Computed values

At the PBEsol level, the (11-20) face of wurtzite indium antimonide (slab thickness = 9.2 Å) shows an E_vac − E_CBM of 3.79 eV. Experiment gives InSb (phase not stated) an electron affinity of 4.59 eV (77 K).

According to MACE-MPA-0 (machine-learned potential), NbHfV2O8 (space group C222) has a mean atomic volume of 12.9 Å^3/atom.

At the PET-OMat-S+D3(BJ) (machine-learned potential) level, a neutral S vacancy (site 3 of 7) in W4S7Te (space group P3m1) (36-atom cell, from the pure elements) shows a defect formation enthalpy ΔH_f of 3.73 eV.

According to LDA, AgInCl4 (space group C2/m) has an effective mass of electrons of 0.43 m_e.

According to PET-OMAD-S (machine-learned potential), Ga substituting for Si (site 5 of 5) in Ge3Si5 (space group Pm) (1 in 20) has a substitution energy of 0.14 eV.

According to r2SCAN+D3(BJ), a 2D form of SbAsI6 (space group R3) (layer count 2) has a cleavage energy E_cl of 0.20 J/m².

According to revPBE+D3(BJ), a neutral H interstitial in Ga4Se3S (space group P3m1) (32-atom cell, from the pure elements) (remark: doubtful: it includes the strain energy of another functional's geometry) has a defect formation enthalpy ΔH_f of 1.43 eV.

According to HSE06@PBE, aluminum substituting for lead (Al(Pb)) in a sheet of lead(II) oxide (25% Al doping) (remark: doubtful) has an E_vac − E_CBM of 1.92 eV.

According to MACE-MPA-0+D3(BJ) (machine-learned potential), the (100) surface of TiO2(B) (space group C2/m) (11.6 Å film) has a γ_surf of 1.52 J/m². In experiments on TiO2 (rutile, P42/mnm), the mean surface energy is 2.2 J/m² (anhydrous surface).

According to PBE, the (110) face of FeCoNi (space group I4mm) (slab thickness = 8.7 Å) has a D(E) averaged from about 0.2 eV below to about 0.2 eV above E_F of 1.090 states/eV per atom, a near-E_F spin polarization of -67.08 % and a largest local spin magnetic moment μ_spin of 3.013 μB.

According to LDA, a 2D form of SnSb2Te4 (space group R-3m) (layer count 2) has an E_vac − E_CBM of 4.71 eV.

At the PBE level, neutral interstitial platinum (Pt(i)) in CaZrPt6 (space group P4/mmm) (32-atom cell, μ_i = μ_i(pure element)) shows a defect formation enthalpy ΔH_f of 3.10 eV.

At the PBE0@PBE level, InGaS3 (space group R3c) shows a calculated direct gap E_g,dir of 2.131 eV. Experimentally, InGaS3 (P61) has a band gap of 2.73 eV (imaging spectroscopic ellipsometry).

According to PBE, the (010) face of Sc5InN6 (space group Cmmm) (slab thickness = 6.8 Å) has an E_vac − E_VBM of 3.81 eV.

At the PBEsol level, the (100) face of monoclinic InGaO3 (slab thickness = 6.3 Å) shows a γ_surf of 0.47 J/m².

At the r²SCAN level, neutral interstitial tellurium (Te(i)) in ordered Mg0.2Cd0.6Zn0.2Te (space group Cm) (30 atoms per supercell) shows a calculated largest E_g near the Fermi energy of 1.583 eV and a calculated energy separation between the highest filled and lowest empty states of 1.583 eV.